Simulation summary

Crystal  Symmetry  Case  measured  Functional  Remark  Result
orthorhombic W$_{2}$ZrO$_{8}$  Pmn2$_{1}$  -  W2ZrO8 (P213): band gap 4.0 eV  r²SCANh  -  calculated largest E$_{g}$ near the Fermi energy 4.772 eV; calculated electronic gap between occupied and empty levels 4.772 eV
MnAu5Cu2  Pbam  neutral Cu-on-Au antisite (site 3 of 3), 32-atom cell, from the pure elements  -  GGA-PBEsol  -  defect formation energy 0.2 eV
tetragonal AlGa$_{3}$In$_{2}$As$_{6}$  P-4m2  Hg atom occupying a Ga lattice site (site 2 of 2), 1-in-6 replacement  -  SCAN+rVV10  doubtful: it includes the strain energy of another functional's geometry  ΔE$_{sub}$ 1.4 eV
Sr4Au2N  I4/mmm  neutral N vacancy, 35-atom cell  -  GGA-PBEsol  -  mean density of states in a window of roughly ±0.4 eV centred on E$_{F}$ 0.523 states/eV per atom
wolframite-type ScTaO4  P2/c  In substituting for Ta, 1 in 8  -  HSE06  -  ΔE$_{sub}$ 9.9 eV
rhombohedral SnGeO$_{3}$  R-3  -  -  HISS  -  calculated band-gap energy 3.0 eV
Y2PtTe  R3m  (11-20) surface, 8.3 Å film  -  HSE06  -  mean density of states in a window of roughly ±0.2 eV centred on E$_{F}$ 0.285 states/eV per atom
(100)-oriented orthorhombic WYN$_{3}$ surface  Ama2  slab thickness = 7.5 Å  -  HSE06  -  electron affinity 2.0 eV
monoclinic NiPd$_{3}$Ge$_{8}$  C2  -  -  PET-OMat-S (machine-learned potential)  -  Debye temperature Θ$_{D}$ from the average sound velocity 248.5 K
(001)-oriented orthorhombic CuAu$_{3}$ surface  Pmmn  slab thickness = 9.8 Å  -  HSE06  doubtful  mean density of states in a window of roughly ±0.2 eV centred on E$_{F}$ 0.249 states/eV per atom
tetragonal GaCoRuV  P4mm  -  -  PET-OMat-S (machine-learned potential)  -  atomic volume 13 Å^3/atom
monoclinic CuSO$_{4}$  P2$_{1}$/m  two-dimensional crystal, 2L  -  PBEsol+D3  not the ground state  net spin moment 0.0 μB per atom
trigonal CoLa$_{2}$Ba  P-3m1  -  -  r²SCAN  -  mean density of states in a window of roughly ±0.4 eV centred on E$_{F}$ 1.010 states/eV per atom; shear modulus (VRH average) 6.92 GPa; Hill Young's modulus E$_{H}$ 18.69 GPa; second-order elastic constant C$_{11}$ 40.05 GPa; second-order elastic constant C$_{12}$ 21.46 GPa; second-order elastic constant C$_{13}$ 10.74 GPa
tetragonal ZrCu$_{2}$F$_{8}$  I422  -  -  GGA-PBEsol  -  harmonic average of the effective mass of holes over crystal directions 2.342 m_e; shear modulus (VRH average) 24.84 GPa; Hill Young's modulus E$_{H}$ 63.27 GPa; second-order elastic constant C$_{11}$ 45.92 GPa; second-order elastic constant C$_{12}$ 29.35 GPa; second-order elastic constant C$_{13}$ 42.86 GPa
orthorhombic Cu$_{6}$NiPt$_{5}$  Immm  -  -  EAM (force field)  -  bulk modulus 181 GPa
monoclinic PdCaGe  P2$_{1}$/c  -  -  GGA-PBEsol  -  mean density of states in a window of roughly ±0.4 eV centred on E$_{F}$ 0.407 states/eV per atom; shear modulus (VRH average) 28.57 GPa; Hill Young's modulus E$_{H}$ 74.98 GPa; ν$_{VRH}$ 0.312; polycrystalline P-wave velocity 4.154 km s⁻¹; aggregate shear-wave velocity V$_{S}$ 2.171 km s⁻¹